A15 Mo3Ga (Pm-3n, no. 223) | HSE | V/N: 14.8 Å3/atom; vs lab value: volume = 15.06 Å³/atom (40 K, diffraction)
half-Heusler TiNiSn (F-43m, no. 216) | vdW-DF2 | incompressibility: 102 GPa; vs lab value: bulk modulus = 124.9 GPa
cristobalite-type BPO4 | r2SCAN0 | a-axis lattice constant: 4.338 Å | lattice parameter c: 6.632 Å; vs lab value: a = 4.332, c = 6.64 Å (high-cristobalite type, X-ray diffraction)
Ba(N3)2 (P2_1/m, no. 11) | HSE | high-frequency dielectric constant: 2.84
Sm2Mn3Sb4S12 (C2/m, no. 12), r2SCAN-optimized structure | r2SCAN with independent particles and HSE06's gap, where absorption reaches 1 per μm (remark: by direct transitions alone, 0.37 eV above the indirect gap; 4f levels left out) | computed optical (excitonic) gap: 2.07 eV; vs lab value: optical gap = 1.5 eV
EuZnGeS4 (Fddd, no. 70) | HSEsol | computed minimum direct band gap: 1.00 eV; vs lab value: EuZnGeS4 (orthorhombic, Fdd2): band gap = 2.26 eV (single crystal)
hcp Tc | RPBE | V/N: 14.6 Å3/atom; vs lab value: volume = 14.30 Å³/atom (diffraction)
Sn2Ta2O7 (Fd-3m, no. 227) | MS2 | formation energy per atom: -2.24 eV/atom
Cr2O3 (R-3c) | r2SCAN+D3 (remark: in its own antiferromagnetic order) | magnetic moment per atom: 0.00 μ_B/atom
WCl4 (C2/m, no. 12) | r2SCAN+rVV10, corrected for spin-orbit coupling | computed Eg: 0.42 eV
Sr(OH)2 (Pnma, no. 62) | r²SCAN | formation energy per atom: -1.98 eV/atom; vs lab value: formation enthalpy = -969 kJ/mol
RhPb (P6/mmm, no. 191) | MS2 | formation energy per atom: -0.10 eV/atom; vs lab value: formation enthalpy = -33 kJ/mol (high-temperature direct synthesis calorimetry)
cementite (Fe3C) | HSE | magnetic moment per atom: 2.10 μ_B/atom; vs lab value: saturation moment per atom = 1.2 μB (cementite, 291 K, average per Fe atom at 18 C)
BaGa2Ge2O8 (P2_1/c, no. 14) | r2SCAN+D3 (remark: of the electrons alone, at long wavelengths) | index of refraction (n): 1.70 | birefringence δ: 0.0226
B6O (R-3m, no. 166) | LAK | isotropic shear modulus: 228 GPa | effective isotropic Young modulus Y: 516 GPa | ν (polycrystalline): 0.133 | C11: 624 GPa | C12: 114 GPa | C13: 42.6 GPa; vs lab value: shear modulus = 204 GPa (isotropic average), Young's modulus = 470 GPa (ceramic, 298 K, with <1% boron, extrapolated to zero porosity)
LaCoGe3 (I4mm) | AM05 | a-axis lattice constant: 4.295 Å | lattice parameter c: 9.775 Å; vs lab value: a = 4.351, c = 9.872 Å (tetragonal BaNiSn3 type, 300 K, powder X-ray diffraction)